Calculated properties

Heusler ScCu2In by DFT-PBEsol (remark: without LO-TO splitting) → highest optical phonon frequency at Γ 237 cm-1
TiNi2Al (Fm-3m, #225) by DFT-PBEsol (remark: without LO-TO splitting) → highest optical phonon frequency at Γ 328 cm-1
rock-salt NaBr (Fm-3m, #225), external pressure of 1.5 GPa by PET-OMAD-S (machine-learned potential) (remark: without LO-TO splitting) → highest optical phonon frequency at Γ 157 cm-1 [experiment: NaBr (Fm-3m): highest zone-centre phonon = 135 cm⁻¹ (film, far-infrared transmission)]
fluorite-type LaH2 (Fm-3m, #225), +2% biaxial strain parallel to (001) by DFT (LDA) (remark: without LO-TO splitting) → highest optical phonon frequency at Γ 969 cm-1
rock-salt ScBi (Fm-3m, #225) by PET-OMAD-S (machine-learned potential) (remark: without LO-TO splitting) → highest optical phonon frequency at Γ 194 cm-1
rock-salt TiC, -0.8% biaxial strain parallel to (110) by DFT (r2SCAN) (remark: without LO-TO splitting) → highest optical phonon frequency at Γ 531 cm-1
VZn3 (Pm-3m, #221) by PET-OMAD-S (machine-learned potential) (remark: without LO-TO splitting) → highest optical phonon frequency at Γ 276 cm-1
Al2NP (R3m) by r2SCAN+rVV10 (remark: without LO-TO splitting) → highest optical phonon frequency at Γ 664 cm-1